{"compound": "Al2 Cs1 Rb1 S4", "space_group": "#5", "system": "uniaxial strain ε = -3% along [010]", "method": "mBJ", "computed band gap [eV]": 5.23}
{"compound": "Ba2 S3 Sr1", "space_group": "#164", "method": "SCAN", "remark": "doubtful: it includes the strain energy of another functional's geometry", "formation energy from the elements [eV/atom]": -2.44}
{"compound": "Ba2 Ca1 Sr1 Te4", "space_group": "#139", "method": "r²SCAN", "remark": "doubtful", "CBM effective mass [m0]": 0.38}
{"compound": "Hf1 Se2 Te2 Ti1", "space_group": "#10", "method": "r2SCAN+rVV10", "computed band gap [eV]": 0.00}
{"compound": "Al3 As2 In1 P2", "space_group": "#160", "system": "(0001)-plane biaxial strain: +1%", "method": "GFN1-xTB (tight binding)", "strain energy Es [meV/atom]": 1.727, "average in-plane stress (tensile positive) [GPa]": 1.230}
{"compound": "Co6 Sn3 Ti2 Zr1", "space_group": "#71", "method": "PBEsol", "mixing energy relative to ZrCo₂Sn and TiCo₂Sn in the Fm-3m structure [meV/atom]": 8.853, "ν_VRH": 0.300, "longitudinal wave velocity of the polycrystalline aggregate [km/s]": 5.736, "transverse wave speed cT in a polycrystalline solid [km/s]": 3.063, "Debye temperature ΘD from the average sound velocity [K]": 422.6}
{"compound": "Ga3 In3 S1 Se5", "space_group": "#8", "system": "+1.5% equibiaxial strain in (001), other strain components zero", "method": "rVV10", "lowest zone-center optical phonon frequency (negative if imaginary) [cm^-1]": 41.92}
{"compound": "Fe1 In1 La3", "space_group": "#99", "method": "PET-OMat-S (machine-learned potential)", "formation energy from the elements [eV/atom]": -0.20}
{"compound": "MgTiN2", "space_group": "I41/amd", "method": "PBEsol", "lowest zone-center optical phonon frequency (negative if imaginary) [cm^-1]": -121.1}
{"compound": "Cd1 Mg2 Se2 Te1", "space_group": "#36", "system": "uniaxial strain ε = -2% along [100]", "method": "PBEsol", "strain energy Es [meV/atom]": 1.450, "applied uniaxial stress (σ > 0 for tension) [GPa]": -0.811}
{"compound": "2H-WS₂", "system": "(0001)-plane biaxial strain: +0.75%", "method": "LDA", "strain energy Es [meV/atom]": 1.877, "average in-plane stress (tensile positive) [GPa]": 2.309}
{"compound": "Mn1 O3 Pb2", "space_group": "#71", "method": "HSE06", "remark": "not the ground state; without LO-TO splitting", "top zone-centre optical mode [cm^-1]": 546}
{"compound": "Br1 Cs1 I1 K1", "space_group": "#160", "system": "uniaxial strain ε = -1% along [0001]", "method": "r²SCAN", "lowest zone-center optical phonon frequency (negative if imaginary) [cm^-1]": 54.36, "direction-averaged optical dielectric constant": 2.599, "zero-frequency electronic refractive index (directional average)": 1.612, "optical birefringence (extraordinary minus ordinary)": 0.004}
{"compound": "Cr1 Mo2 W1", "space_group": "#216", "method": "PBEsol", "lowest zone-center optical phonon frequency (negative if imaginary) [cm^-1]": 187.4}
{"compound": "Mg1 Nb1 Pt2", "space_group": "#123", "method": "r²SCAN", "phonon-induced electrical resistivity parallel to the basal plane at 300 K [μΩ·cm]": 11.24, "phonon contribution to the c-axis resistivity at 300 K [μΩ·cm]": 8.100, "EPC constant λ": 0.269, "average distance an electron travels between collisions at 300 K [nm]": 18.06}
{"compound": "vacancy-ordered double perovskite Rb2SnBr6", "space_group": "Fm-3m", "system": "+0.75% biaxial strain in the (001) plane", "method": "rSCAN", "computed direct band gap [eV]": 1.613}
{"compound": "F6 La1 Rh1", "space_group": "#148", "system": "in the unit cell of YRhF₆", "method": "r²SCAN", "static εr": 7.8}
{"compound": "Ba1 O2 Zn1", "space_group": "#63", "measured": "Ba1 O2 Zn1 (P3121): volume = 16.84 Å³/atom (diffraction)", "method": "PET-OMAD-S (machine-learned potential)", "mean atomic volume [A^3/atom]": 15.2}
{"compound": "O4 Rh1 V1", "space_group": "#109", "method": "r²SCAN", "calculated density [g cm⁻³]": 5.956, "mean nearest-neighbour distance [Å]": 1.851, "unit-cell parameter a [Å]": 6.483, "c lattice constant [Å]": 5.781, "mean bond length between the V site and its 6 nearest neighbours [Å]": 1.897}
{"compound": "Ag3 Te4 V1", "space_group": "#215", "method": "rev-vdW-DF2", "lowest zone-center optical phonon frequency (negative if imaginary) [cm^-1]": 36.19}
{"compound": "C2 Cu1 Hf4 S1", "space_group": "#187", "method": "PBEsol", "lowest zone-center optical phonon frequency (negative if imaginary) [cm^-1]": 46.20}
{"compound": "beta-Ga₂O₃", "space_group": "#12", "system": "uniaxial strain ε = +1% along [010]", "method": "GFN1-xTB (tight binding)", "strain energy Es [meV/atom]": 0.499, "applied uniaxial stress (σ > 0 for tension) [GPa]": 1.473}
{"compound": "TaGa2Al3", "space_group": "P-4m2", "method": "r²SCAN", "unit-cell parameter a [Å]": 3.871, "c lattice constant [Å]": 6.695, "calculated density [g cm⁻³]": 6.644, "mean nearest-neighbour distance [Å]": 2.613, "average nearest-neighbor distance around Ta (CN = 12) [Å]": 2.803}
{"compound": "spinel Ge₃N₄", "method": "LDA", "lowest zone-center optical phonon frequency (negative if imaginary) [cm^-1]": 156.4}